ScTe (space group Fm-3m) / r2SCAN+rVV10 / volume 25.2 Å³ per atom [experiment: ScTe (P63/mmc): volume = 24.71 Å³/atom (293 K, diffraction)]